DFT results

* Ir-Pb compound Ir₇Pb (space group Fm3̄m): r2SCAN calculated band gap 0.0 eV
* güggenite (Cu₂MgO₃): PBEsol+DMFT calculated band gap 2.6 eV [observed: band gap = 1.0 eV]
* Ti-Mo compound Ti₅Mo (space group P3̄m1): HSE06 calculated band gap 0.0 eV
* As4Te3S3 (space group Cm), +2.4% biaxial strain in the (001) plane: TASK calculated band gap 0.9 eV
* AsIr₂S₂Sb (space group P2₁), under +4.5% shear between [100] and [010]: HLE17 calculated band gap 1.0 eV
* Pb5S2SeTe2 (space group I4mm): HSE06 calculated band gap 1.0 eV
* Mn-Fe-Sn compound Mn₂FeSn₃ (space group Cmmm): HSE06 calculated band gap 0.0 eV
* AlAs₄B₂Ga (space group Amm2): r2SCAN calculated band gap 0.9 eV
* Pt, [001] axis strained uniaxially by -1.2%: HSE06 calculated band gap 0.0 eV [observed: unstrained Pt (Fm-3m): band gap = 0 eV (a metal, no gap)]
* molybdenum manganese chloride (MoMnCl₅) (space group C2/c): GW (G0W0@r2SCAN) calculated band gap 3.1 eV
* Mg2TiO4 (space group P4322): r2SCAN calculated band gap 4.0 eV
* Mg2CdSnSe4 (space group Pmm2), on the lattice of Mg2PbSnSe4: HSE06 calculated band gap 0.0 eV
* V-Cu compound V₂Cu (space group Fmmm), +2.4% (001) biaxial strain, out-of-plane dimension fixed: PBEsol calculated band gap 0.0 eV
* Pd-Au-Al compound Pd₂AuAl (space group P4/mmm): PBEsol calculated band gap 0.0 eV
* Co-Pt-Ni compound CoPtNi₅ (space group R3m): r2SCAN calculated band gap 0.0 eV
* δ-Pd2Al3 (space group P-3m1), +1% uniaxial strain along [1-100]: PBEsol calculated band gap 0.0 eV
* B20 MnSi (space group P2₁3), [001] axis strained uniaxially by +1.5%: LDA calculated band gap 0.0 eV [observed: unstrained MnSi (P213): band gap = 0 eV (a metal, no gap)]
* Eu-Hg compound EuHg (space group Pm3̄m): HSE12s calculated band gap 0.0 eV
* potassium thallium calcium bromide (KTlCa₂Br₆) (space group R3): AM05 calculated band gap 4.1 eV
* bismuth indium oxide (BiInO₃) (space group Pna2₁), [010] axis strained uniaxially by +1.6%: r2SCAN+rVV10 calculated band gap 3.4 eV
* GeInLaN₂O₂ (space group P3m1): PBEsol calculated band gap 0.8 eV
* Hf₂S₄Se₂Sn (space group P3m1), ε_biax = +1.5% in the (0001) plane: TASK calculated band gap 1.5 eV
* Na₂S₃Sb₂Se (space group R3̄m): HSE12 (remark: doubtful: the cell's symmetry or starting geometry may have kept it from a lower structure) calculated band gap 1.6 eV
* zinc gallium aluminum sulfide (ZnGaAlS₄) (space group I4̄), ε_biax = +2.4% in the (001) plane: r2SCAN calculated band gap 3.4 eV
* V6MnCo (space group Amm2): HSE06 calculated band gap 0.0 eV
* F₄HNa₅ (space group C2/m), +1% (010) biaxial strain, out-of-plane dimension fixed: rMS-RPBEl calculated band gap 5.1 eV
* delafossite AgAlO₂ (space group R3̄m), [112̄0] axis strained uniaxially by +1.5%: PBEsol calculated band gap 1.5 eV [observed: unstrained AgAlO2 (R-3m): optical gap = 3.6 eV (powder, diffuse reflectance)]
* Pd4Ag5 (space group C2/m), -1.5% biaxial strain in the (001) plane: PBEsol calculated band gap 0.0 eV
* indium telluride (In₅Te₆) (space group C2/m): PBEsol calculated band gap 0.0 eV
* B1 CdS, pressure: 2.5 GPa: r2SCANh calculated band gap 1.3 eV [observed: CdS (P63mc) at ambient pressure: band gap = 2.45 eV (298 K)]
* Al₅As₂GaP₄ (space group Cm), +2% (001) biaxial strain, out-of-plane dimension fixed: HSE06@PBE calculated band gap 2.2 eV
* Fe-Mn-Ni compound Fe₃Mn₂Ni (space group C2/m), pressure: 9 GPa: AM05 calculated band gap 0.0 eV